Computed values

We ran r2SCAN on Li8SrCaB4O12 [P2/m] (remark: doubtful: it includes the strain energy of another functional's geometry) and found that its Li4CaB2O6–Li4SrB2O6 mixing energy (Pnnm endmembers as reference) is 3.323 meV per atom.
We ran PBE on the (110) surface of TiMoSi4 [F222] (6.1 Å film) and found that its surface energy is 2.31 J m⁻².
When a neutral Te vacancy in Mo2Se3Te [Pmm2] (24-atom cell, from the pure elements) is calculated with PBE+D3(BJ), the energy of formation is 2.61 eV.
Experimentally, Fe0.333Co0.333Ni0.333 (alloy, Fm-3m) has a saturation moment per atom of 1.702 μB (5 K, SQUID magnetometry). We ran LDA on FeCoNi [Imm2] (remark: doubtful) and found that its magnetic moment is 1.52 μB per atom.
When Pb substituting for In in 2H-CuInO2 [P63/mmc] (1 in 8) is calculated with PBE0 (remark: doubtful), the cell spin magnetic moment is 0.500 Bohr magnetons and the highest spin moment of any atom is 0.095 Bohr magnetons.
When MnFe [Pm-3m] is calculated with MEAM (force field), the volume is 12.0 Å3/atom.
When a freestanding sheet of WSSe [Cm] (2 layers) is calculated with r²SCAN+D3(BJ) (remark: doubtful), the electron affinity is 3.87 eV.
When a (10-10) slab of Sn2CGe [P6_3mc] (16.9 Å film) is calculated with r2SCAN, the DOS near EF (about ±0.2 eV) is 0.368 states/eV per atom.